Simulation summary

At the an optimally tuned hybrid level, Mg2B2O5 in P-1 shows a theoretical band gap E_g of 9.21 eV.
According to DD-RSH-CAM, TiO₂ in P-3m1 has a theoretical band gap E_g of 5.48 eV. In the lab, TiO2 (phase not stated) shows a band gap of 3.2 eV (pure).
According to r2SCAN+rVV10, HgBiAs in P3m1 has a theoretical band gap E_g of 0.00 eV.
At the HSE06 level, MgPtAu₂O₄ in C2/m shows a theoretical band gap E_g of 1.42 eV.
According to HSE06, CdAlSbS in Pmn21 has a theoretical band gap E_g of 1.44 eV.
According to r2SCAN+rVV10, Li3Ba3Ag2 in Cmcm has a theoretical band gap E_g of 0.00 eV.
At the HSE06 level, Ag2ZnIn2S5 in Cm shows a theoretical band gap E_g of 1.27 eV.
According to r2SCAN+rVV10, Cs₆TiS₄ in P6₃mc has a theoretical band gap E_g of 0.30 eV.
At the PBEsol level, Zr₅N₆ in C2/m shows a theoretical band gap E_g of 0.00 eV.
According to DD-RSH-CAM with spin-orbit coupling, Pb3TiO5 in Pmm2 has a theoretical band gap E_g of 2.93 eV.
According to LDA, MgCd₃ in P6₃/mmc has a theoretical band gap E_g of 0.00 eV. Measurements on it find a band gap of 0 eV (DO_19, a metal, no gap).
At the HSE06 level, Zn₃InAlO₆ in R3m shows a theoretical band gap E_g of 3.10 eV.
At the r2SCAN level, Pd3Cu13 in P4/mmm shows a theoretical band gap E_g of 0.00 eV.
According to HSE06, SrMg2N2 in P-3m1 has a theoretical band gap E_g of 2.95 eV.
At the rev-vdW-DF2 level, Sb₂OS₂ in P4/nmm shows a theoretical band gap E_g of 0.30 eV.
According to G0W0 with spin-orbit coupling, TlScS₂ in P6₃/mmc has a theoretical band gap E_g of 1.63 eV. Measurements on it find a band gap of 1.51 eV (optical).
At the r2SCAN level, Hf₂TcIr in Fm-3m shows a theoretical band gap E_g of 0.00 eV.
At the r2SCAN level, TaNiGe in Pnma shows a theoretical band gap E_g of 0.00 eV.
At the r2SCAN level, YMnIr in Imma shows a theoretical band gap E_g of 0.00 eV.
According to HSE06, Sr3W2O9 in C2/c has a theoretical band gap E_g of 4.45 eV.
At the HSE06 level, CuGeSiP₃ in Cm shows a theoretical band gap E_g of 0.38 eV.
According to DD-RSH-CAM with spin-orbit coupling, GaAl2N3 in Cm has a theoretical band gap E_g of 5.41 eV. As measured, GaAl2N3 (alloy, P63mc) has a band gap of 4.87 eV (film, optical transmittance and reflectance).
At the r2SCAN level, benitoite-type BaTiSi₃O₉ shows a theoretical band gap E_g of 3.69 eV.
According to r2SCAN+rVV10, RbCaIBr2 in P4mm has a theoretical band gap E_g of 4.58 eV.